GGA-PBE gives TaVN2 in Imm2 a volume of 9.9 Å³ per atom. PET-OMAD-S (machine-learned potential) gives ZnSnCSe in I212121 a ΔEf of 0.27 eV per atom. GGA-PBEsol predicts that Cs2SnGeBr3Cl3 in Pmmm (+3% biaxial strain in the (001) plane, other dimensions held) has an average nearest-neighbour interatomic distance of 2.965 Å, a shortest Cl–X distance (X in the first shell) of 2.581 Å and a longest Cl–neighbour distance in the first coordination sphere of 2.821 Å. GGA-PBEsol predicts that an atomically thin sheet of ordered In0.5Ga0.5S (-2% biaxial strain in its plane) (remark: doubtful) has an E_vac − E_VBM of 6.11 eV. PET-OMAD-S (machine-learned potential) predicts that W2CSi in R-3m has a volume of 12.5 Å³ per atom. rev-vdW-DF2 predicts that Al4TiLa in P6/mmm (+4.5% uniaxial strain along [11-20]) has a volume of 20.4 Å³ per atom. GGA-PBE predicts that ordered SrHf0.5Zr0.5O3 in P4/mbm has a volume of 14.1 Å³ per atom. SCAN predicts that ScGeSbTe4 in F222 (I-4m2 order) (remark: doubtful: it includes the strain energy of another functional's geometry) has an E − E(F222 ordering) of 36.51 meV/atom. PBE+D3 gives orthorhombic SiS2 in Ibam a volume of 24.5 Å³ per atom. In experiments on it, the volume is 24.96 Å³/atom (diffraction). HSEsol predicts that ordered GaTe0.5Se0.5 in R3m (remark: doubtful: the step to a band edge, which was taken from another method's bands, may not hold here) has a calculated direct band gap of 0.744 eV. Experiment gives GaTe0.5Se0.5 (alloy, monoclinic, C2/m) a band gap of 1.8 eV (nanostructure, photoluminescence). PET-MAD-S 1.6 (machine-learned potential) predicts that HgZn5SeTe5 in P3m1 has a lowest Γ-point phonon frequency excluding acoustic modes (imaginary reported as negative) of 21.78 1/cm. AM05 predicts that Ta2Nb2MoC5 in R-3m (remark: doubtful: it includes the strain energy of another functional's geometry) has a ΔEf of -0.49 eV per atom.